DFT results

VHfN2 (space group Pmmm), ε_biax = -0.75% in the (001) plane
functional: PBE
a-axis length: 3.076 Å
b-axis lattice constant: 3.111 Å
c-axis lattice parameter: 4.390 Å
ρ_calc: 10.18 g/cm³
average distance from each atom to its closest neighbor: 2.188 Å
smallest first-neighbour distance of nitrogen: 2.188 Å

HfBaH6 (space group C2/m)
functional: PET-OMAD-S (machine-learned potential)
volume: 9.4 A^3/atom

MgGeZn2O4 (space group Pm)
functional: RPBE
volume: 13.9 A^3/atom

cubic cadmium sulfide (space group F-43m)
functional: PBE
remark: without LO-TO splitting
ω_max(Γ): 216 cm⁻¹
experimental value: CdS (F-43m): highest zone-centre phonon = 246 cm⁻¹ (film, 4.1 nm, 100 K, in situ resonant Raman)

Ti4SSe7, two-dimensional crystal
functional: r2SCAN
remark: doubtful
DOS within ~0.2 eV of E_F: 0.152 states/eV per atom

TiSnPb2O6 (space group P4mm), ε_biax = -1.5% in the (001) plane
functional: rSCAN
computed E_gap: 2.29 eV

Sn2In3CuAg2 (space group Pm), under +2.25% shear between [010] and [100]
functional: PET-OMAD-S (machine-learned potential)
energy difference ΔE with respect to the unstrained lattice: 0.471 meV/atom
shearing stress: 0.326 GPa

rutile titanium dioxide, ε_biax = -1.5% in the (001) plane
functional: r2SCAN
lowest optical phonon frequency at Γ (imaginary shown as negative): 107.2 cm⁻¹

AlInSc4N6 (space group Cm)
functional: PET-OMAD-S (machine-learned potential)
ΔH_f: -1.53 eV/atom

ZrHfPb2O6 (space group R3m), +1% uniaxial strain parallel to [11-20]
functional: PBEsol
energy difference ΔE with respect to the unstrained lattice: 0.758 meV/atom
uniaxial normal stress (compression negative): 1.847 GPa

ZnBAlS4 (space group I-4)
functional: PET-MAD-S 1.6+D3(BJ) (machine-learned potential)
volume: 18.4 A^3/atom

BiRuV2O6 (space group R3)
functional: PET-OMat-S (machine-learned potential)
remark: not the ground state; without LO-TO splitting
ω_max(Γ): 606 cm⁻¹